Simulation summary

V6Mo3MnCr2 [Cmmm], +2.4% uniaxial strain along [010], other dimensions held; HSE12s+SOC; calculated band gap 0.00 eV
Hf4ZnAlC2 [P-6m2, no. 187]; HSE; calculated band gap 0.00 eV
VTaC [P21/m], on the lattice of TiTaC; optB88-vdW; calculated band gap 0.00 eV
RbGeP [R3m]; LDA; calculated band gap 0.47 eV
TaWS2Se2 [P3m1, no. 156], +2% (0001) biaxial strain; HSE06+D3(BJ); calculated band gap 0.00 eV
Mg4SSe3 [Pm-3m, no. 221], uniaxial ε_[001] = -1.5%, ε⊥ = 0; DD-r2SCANH; calculated band gap 3.41 eV
Sc2InGaN4 [R3m, no. 160], +1.6% axial strain in the [0001] direction; HSE; calculated band gap 2.03 eV
TiNbMoCu [F-43m], -1% biaxial strain in the (001) plane; GGA-PBEsol; calculated band gap 0.00 eV
Mg2SeTe [R-3m, no. 166], at a pressure of 2 GPa; B3PW91; calculated band gap 1.65 eV
niobium arsenide [I4_1md, no. 109], under biaxial strain of +2% in the (110) plane, other dimensions fixed; r2SCAN+rVV10; calculated band gap 0.00 eV [measured: unstrained NbAs (I41md): band gap 0 eV (a metal, no gap)]
Cd4SSe2Te [R3m, no. 160], with the lattice vectors of Hg4SSe2Te; r2SCAN+SOC (remark: doubtful: the gap is so narrow that the bands may be crossed or inverted); calculated band gap 0.14 eV
SnGeSTe [Pm], +1% biaxial strain in the (100) plane, other dimensions held; GGA-PBEsol; calculated band gap 0.00 eV
Cr2Co [Fd-3m]; AM05; calculated band gap 0.00 eV
Yb3LuCo8 [P-4m2, no. 115]; HISS; calculated band gap 0.00 eV
BaCa2Br6 [P-31m, no. 162], -1.2% axial strain in the [0001] direction; DD-RSH-CAM; calculated band gap 7.58 eV
Au2Se2BrCl [P1, no. 1]; r2SCAN+rVV10; calculated band gap 0.56 eV
wurtzite CdTe [P63mc], -0.75% biaxial strain in the (11-20) plane; PBEsol0; calculated band gap 1.91 eV [measured: CdTe (wurtzite, P63mc): band gap 1.53 eV (nanostructure, micro-photoluminescence)]
CsMgAgS2 [Cmme], +1.5% biaxial strain in the (010) plane; HISS+SOC; calculated band gap 3.86 eV
CsTlTaSI5 [Imm2, no. 44]; HSE; calculated band gap 1.88 eV
Cs2K2ZnP2 [R-3m, no. 166]; HSE; calculated band gap 1.50 eV
Nb2InB2 [Cmmm, no. 65]; HSE; calculated band gap 0.00 eV
NaInO2 [I-42d]; HISS (remark: doubtful: it relaxed to a cell whose proportions differ from the given one's by over 8%); calculated band gap 3.94 eV [measured: NaInO2 (rhombohedral delafossite, R-3m): band gap 3.9 eV (powder, diffuse reflectance spectroscopy)]
MgCd2WO6 [R3, no. 146], shear strain of +3% between the [0001] and [11-20] directions; HSE; calculated band gap 4.01 eV
sodium yttrium oxide [I4_1/amd, no. 141]; LDA; calculated band gap 4.30 eV